Computed values

LaRh2Ge2 in #139, (001) surface plane; RPBE; O adsorption energy (RPBE): -0.65 eV; E_ads of OH (RPBE): -1.23 eV; energy of adsorption of O minus that of OH using the Hammer–Hansen–Nørskov revised PBE (RPBE) functional: 0.58 eV
YHf3 in #221; r2SCAN meta-GGA (remark: the magnetic order is undecided); net spin moment: 0.2 μB per atom
Sn8(SCN)7(SeCN)F8 in #8; r²SCAN+rVV10; average volume per atom: 20 Å³/atom
Pb2HgO2I2 in C2/m, scheme: MBD-FI, parts: layers; HSE06+TS (on r²SCAN+rVV10's structures); exfoliation energy per unit area (HSE06+TS-vdW): 21.1 meV/Å²
PdSiSe3 in C2/m, interstitial Na; the study of a defect (r²SCAN+rVV10, against HSE06's band edges); mid-gap defect formation energy in the most favourable chemical-potential limit: 0.64 eV; ΔE_f of the interstitial (E_F at mid-gap, μ of the pure element): -1.54 eV
MgSbO2Cl in #11; DD-r²SCANH with spin-orbit coupling; theoretical VBM–CBM gap: 5.2 eV
HgZn3Te4 in Pmn21, Li on Zn's site; the study of a defect (r²SCAN+rVV10, against HSE06's band edges); impurity formation energy for a Fermi level at the center of the band gap: -0.10 eV
BaAgZn in #194; r2SCAN meta-GGA; E_f: -0.3 eV atom⁻¹
Mg3MoO6 in #148, (01-12) surface plane; r²SCAN+rVV10; surface energy: 1.3 J m-2
cesium tetrafluoroborate in #62; r²SCAN+rVV10; E_f: -3.3 eV atom⁻¹; vs measured: formation enthalpy -1888 kJ/mol (298.15 K, National Bureau of Standards critical evaluation of thermochemical measurements)
BaMnCuAs2 in #129, (103) surface plane; r2SCAN meta-GGA; surface energy: 0.6 J m-2
InGaN2 in I-42d; G₀W₀@r²SCAN (with r²SCAN's spin-orbit coupling added); theoretical lowest direct G₀W₀ quasiparticle gap including SOC: 1.49 eV; theoretical direct QP gap minus fundamental QP gap (G_0W_0, SOC included): 0.00 eV
Ga4PbSb2Te in #121; the study of doping limits (r²SCAN, against HSE06's band edges); n-type doping limit (E_CBM − E_F): 0.06 eV; p-type dopability limit above the valence band edge: 0.39 eV
La2Mn3ZnGe4 in #115, (102) surface plane; r2SCAN meta-GGA; surface energy: 1.1 J m-2
ordered CdTe0.2Se0.8 in #119; r²SCAN+rVV10; ρ_calc: 5.65 g/cm^3; E_compound − E_competing phases: 8 meV atom⁻¹; cohesive energy E_c: 2.67 eV atom⁻¹
ScVGe in #139; r²SCAN+rVV10; shear modulus μ: 57 GPa; Young's modulus E: 143 GPa
Ca2GaSnN in #11, (012) surface plane; r²SCAN+rVV10; surface energy: 0.7 J m-2
Ce3Al4Si6 in P-3m1, (10-12) surface; r2SCAN meta-GGA; electron work function: 3.6 eV
MgPd6Sn in P4/mmm, (100) surface; r2SCAN meta-GGA; surface energy: 1.4 J m-2
AgCd2AlS4 in #31, (230) surface plane; r²SCAN+rVV10 (remark: perhaps lowered by a distortion); surface energy: 0.6 J m-2
ordered In0.75Al0.25P in #215; r2SCAN meta-GGA; ion-clamped dielectric constant (r²SCAN): 8.91
Hf4Zr3N8 in #12; RPBE; C adsorption energy (RPBE): 3.09 eV
Sc4Te3 in Cmmm; r2SCAN meta-GGA; net spin moment: 0.0 μB per atom
Y4IrCu3 in #229, (111) surface plane; r2SCAN meta-GGA; surface energy: 1.3 J m-2
Sc11Rh4Al9 in #65; r2SCAN meta-GGA; E_f: -0.7 eV atom⁻¹
ordered Mg0.25Cd0.75S in #215; r2SCAN meta-GGA; hydrogenic donor binding energy: 44.4 meV; effective Bohr radius of a hydrogenic donor: 19.7 angstrom; total (electronic + ionic) dielectric constant ε_0 for screening of a point charge: 8.2
Cu4CdGe2S7 in #9; HSE06 hybrid DFT; theoretical direct band gap: 1.56 eV; theoretical band gap including spin-orbit coupling: 1.56 eV
Ag2CdSiTeSe3 in #8, Sb_Te; the study of a defect (r²SCAN+rVV10, against HSE06's band edges); mid-gap defect formation energy in the most favourable chemical-potential limit: 0.92 eV
TiPtSi in #62; r2SCAN meta-GGA; net spin moment: 0.0 μB per atom
Lu2Sn2O7 in Fd-3m; r2SCAN meta-GGA; E_f: -2.8 eV atom⁻¹
ordered Mg0.5Zn0.5SiP2 in #82; HSE06 hybrid DFT; theoretical VBM–CBM gap: 2.0 eV
Ca5CdO6 in #12; r2SCAN meta-GGA; bulk elastic modulus: 121 GPa